Crystal & Space group & Case & Functional & Remark & Result & measured \\
\hline
SmY & P6₃/mmc, hexagonal & - & GGA-PBEsol & not the ground state & density 6.173 g/cm³; mean distance to the nearest neighbour 3.568 Å; lattice constant a 3.573 Å; lattice constant c 11.65 Å; mean distance from the Y site to its 12 nearest neighbours 3.570 Å & - \\
ZrSnSe₂Te₂ & P2/m, monoclinic & - & PBE+D3(BJ) & - & density 6.064 g/cm³; mean distance to the nearest neighbour 2.787 Å; lattice constant b 3.815 Å; lattice constant c 7.014 Å; mean distance from the Sn site to its 6 nearest neighbours 2.888 Å & - \\
CdSnSe2 & P4mm & - & rev-vdW-DF2 & - & density 5.944 g/cm³; mean distance to the nearest neighbour 2.771 Å; lattice constant a 5.252 Å; lattice constant c 3.941 Å; mean distance from the Se site to its 4 nearest neighbours 2.835 Å & - \\
GeSn₂N₄ & P2₁/m, monoclinic & - & LDA & - & density 5.852 g/cm³; mean distance to the nearest neighbour 1.910 Å; lattice constant a 8.456 Å; lattice constant b 3.286 Å; lattice constant c 8.542 Å; β of the conventional cell 118.9 ° & - \\
ScTaInC & P3m1, trigonal & ordering with P3m1 symmetry, 17% of pairs unlike & GGA-PBE & - & density 8.631 g/cm³; mean distance to the nearest neighbour 2.437 Å; lattice constant a 3.252 Å; lattice constant c 29.65 Å & - \\
W₃Ti₂ & Fmmm, orthorhombic & - & GGA-PBE & - & density 13.07 g/cm³; mean distance to the nearest neighbour 2.736 Å; lattice constant a 3.174 Å; lattice constant b 4.548 Å; lattice constant c 22.80 Å; mean distance from the Ti site to its 8 nearest neighbours 2.807 Å & - \\
Cd3MgSe4 & R-3m & - & r²SCAN & - & density 6.278 g/cm³; mean distance to the nearest neighbour 2.808 Å; lattice constant a 3.985 Å; lattice constant c 39.08 Å; mean distance from the Mg site to its 6 nearest neighbours 2.768 Å & - \\
iron(II,III) sulfide & Fd3̄m, cubic & - & GGA-PBE & - & density 4.615 g/cm³; mean distance to the nearest neighbour 2.190 Å; lattice constant a 9.478 Å; mean distance from the S site to its 4 nearest neighbours 2.275 Å & density = 4.079 g/cm³ (greigite, X-ray), a = 9.876 Å \\
LiZn₂Pt & Fm3̄m, cubic & - & r²SCAN & - & density 10.02 g/cm³; mean distance to the nearest neighbour 2.617 Å; lattice constant a 6.043 Å; mean distance from the Zn site to its 8 nearest neighbours 2.617 Å & - \\
beta-brass (CuZn) & Pm3̄m, cubic & - & GGA-PBE & - & density 8.187 g/cm³; mean distance to the nearest neighbour 2.570 Å; lattice constant a 2.968 Å; mean distance from the Cu site to its 8 nearest neighbours 2.570 Å & density = 8.32 g/cm³ (zhanghengite, calculated from X-ray cell), a = 2.94 Å (β-brass, CsCl type, 298 K) \\
W3TaSe6Te2 & P-6m2 & - & rev-vdW-DF2 & - & density 9.189 g/cm³; mean distance to the nearest neighbour 2.595 Å; lattice constant a 3.398 Å; lattice constant c 26.41 Å; mean distance from the Ta site to its 6 nearest neighbours 2.595 Å & - \\
ScGeSe₂I & I4̄m2, tetragonal & - & GGA-PBEsol & - & density 4.551 g/cm³; mean distance to the nearest neighbour 2.666 Å; lattice constant a 4.216 Å; lattice constant c 16.52 Å; mean distance from the Ge site to its 6 nearest neighbours 2.886 Å & - \\
Cd₄AsPCl₂ & Pm, monoclinic & ordering with Pm symmetry, 62% of pairs unlike & GGA-PBEsol & - & density 4.942 g/cm³; mean distance to the nearest neighbour 2.512 Å & - \\
Ni₂MnTl & Fm3̄m, cubic & - & GGA-PBE & - & density 10.83 g/cm³; mean distance to the nearest neighbour 2.657 Å; lattice constant a 6.136 Å; mean distance from the Tl site to its 8 nearest neighbours 2.657 Å & - \\
vanadium disulfide & P4₂/mnm, tetragonal & - & GGA-PBEsol & - & density 3.789 g/cm³; mean distance to the nearest neighbour 2.279 Å; lattice constant a 5.672 Å; lattice constant c 3.135 Å; mean distance from the V site to its 6 nearest neighbours 2.305 Å & - \\
L21 Co₂FeIn & - & - & GGA-PBEsol & - & density 9.381 g/cm³; mean distance to the nearest neighbour 2.550 Å; lattice constant a 5.890 Å; mean distance from the In site to its 8 nearest neighbours 2.550 Å & a = 5.716 Å (diffraction) \\
2H-SiGe & - & - & GGA-PBEsol & - & density 3.946 g/cm³; mean distance to the nearest neighbour 2.393 Å; lattice constant a 3.899 Å; lattice constant c 6.440 Å; shortest distance from Si to another atom 2.393 Å & - \\
Ti₂MnFe & P4/mmm, tetragonal & - & GGA-PBEsol & - & density 6.825 g/cm³; mean distance to the nearest neighbour 2.536 Å; lattice constant a 2.927 Å; lattice constant c 5.866 Å; mean distance from the Fe site to its 8 nearest neighbours 2.537 Å & - \\
HfZrNb₂O₈ & C222, orthorhombic & - & r²SCAN & - & density 5.920 g/cm³; mean distance to the nearest neighbour 2.044 Å; lattice constant a 5.639 Å; lattice constant b 10.29 Å; lattice constant c 5.641 Å; mean distance from the Nb site to its 6 nearest neighbours 2.051 Å & - \\
Nb₃Si & Pm3̄m, cubic & - & GGA-PBEsol & - & density 7.815 g/cm³; mean distance to the nearest neighbour 2.846 Å; lattice constant a 4.025 Å; mean distance from the Nb site to its 12 nearest neighbours 2.846 Å & a = 4.211 Å (cubic, Cu3Au type); Nb3Si (hexagonal): density = 7.8 g/cm³ \\
Mg₃Mn & Pm3̄m, cubic & - & GGA-PBEsol & - & density 2.768 g/cm³; mean distance to the nearest neighbour 3.005 Å; lattice constant a 4.249 Å; mean distance from the Mg site to its 12 nearest neighbours 3.005 Å & - \\
fluorite-type SnO2 & Fm-3m & at 3 GPa & GGA-PBE & - & density 7.474 g/cm³; mean distance to the nearest neighbour 2.215 Å; mean distance from the Sn site to its 8 nearest neighbours 2.215 Å & SnO2 (P42/mnm) at ambient pressure: density = 6.95 g/cm³ (298 K) \\
WAl & Cmmm & - & r²SCAN & - & density 11.52 g/cm³; mean distance to the nearest neighbour 2.687 Å; lattice constant a 3.263 Å; lattice constant b 4.361 Å; lattice constant c 4.269 Å; mean distance from the W site to its 12 nearest neighbours 2.821 Å & - \\
CuAu-ordered Ga2PAs & P-4m2 & - & GGA-PBEsol & - & density 4.775 g/cm³; mean distance to the nearest neighbour 2.388 Å; lattice constant a 3.925 Å; lattice constant c 5.539 Å; mean distance from the Ga site to its 4 nearest neighbours 2.402 Å & - \\
Ge₂SbInTe₅ & P3m1, trigonal & - & rVV10 & - & density 6.062 g/cm³; mean distance to the nearest neighbour 3.010 Å; lattice constant a 4.343 Å; lattice constant c 17.10 Å; mean distance from the In site to its 3 nearest neighbours 2.952 Å & Ge2SbInTe5 (trigonal, P-3m1): density = 6.4356 g/cm³ (X-ray density from lattice parameters) \\
HfZrW4 & F-43m & +1.5% biaxial strain in the (001) plane & GGA-PBE & - & density 14.77 g/cm³; mean distance to the nearest neighbour 2.845 Å; shortest distance from W to its first shell of neighbours 2.699 Å; longest distance from W to its first shell of neighbours 2.741 Å; strain normal to the (001) plane -1.519 % & - \\
Mo₆C₅ & C2/m, monoclinic & - & r²SCAN & - & density 8.803 g/cm³; mean distance to the nearest neighbour 2.135 Å; lattice constant a 5.276 Å; lattice constant b 9.147 Å; lattice constant c 5.265 Å; β of the conventional cell 109.3 ° & - \\
ZrTi3Si4 & Pm & - & GGA-PBE & - & density 4.594 g/cm³; mean distance to the nearest neighbour 2.518 Å; lattice constant a 5.099 Å; lattice constant b 3.687 Å; lattice constant c 6.676 Å; β of the conventional cell 90.61 ° & - \\
SrZnH4 & P4/mmm & - & GGA-PBE & - & density 3.718 g/cm³; mean distance to the nearest neighbour 2.175 Å; lattice constant a 3.652 Å; lattice constant c 5.259 Å; mean distance from the Zn site to its 8 nearest neighbours 2.134 Å & - \\
Ga4PAs2Sb & Amm2 & - & GGA-PBE & - & density 4.918 g/cm³; mean distance to the nearest neighbour 2.464 Å; lattice constant a 4.107 Å; lattice constant b 8.229 Å; lattice constant c 11.62 Å; mean distance from the Ga site to its 4 nearest neighbours 2.518 Å & - \\
Au₄PbSnP₄ & Amm2, orthorhombic & - & GGA-PBE & - & density 9.551 g/cm³; mean distance to the nearest neighbour 2.415 Å; lattice constant a 11.37 Å; lattice constant b 3.277 Å; lattice constant c 11.55 Å; mean distance from the Sn site to its first shell of neighbours 2.865 Å & - \\
LaGeSn & I-4m2 & - & GGA-PBE & - & density 6.582 g/cm³; mean distance to the nearest neighbour 2.884 Å; lattice constant a 4.332 Å; lattice constant c 17.76 Å; mean distance from the Sn site to its 3 nearest neighbours 2.821 Å & - \\